{"compound": "rock-salt NbC", "method": "PET-OMAD-S (machine-learned potential)", "volume [Å³/atom]": 11.0, "expt.": "volume 11.16 Å³/atom (diffraction)"}
{"compound": "In4SbN3", "space_group": "P-43m", "method": "SevenNet-l3i5 (machine-learned potential)", "volume [Å³/atom]": 20.1}
{"compound": "orthorhombic Ba2SiO4", "space_group": "Pnma", "system": "at 2 GPa", "method": "PET-MAD-S 1.6 (machine-learned potential)", "volume [Å³/atom]": 15.6, "expt.": "Ba2SiO4 (Pnma) at ambient pressure: volume 15.84 Å³/atom (diffraction)"}
{"compound": "HfTiS6", "system": "2D form", "method": "LDA", "remark": "doubtful", "ionization energy [eV]": 5.84}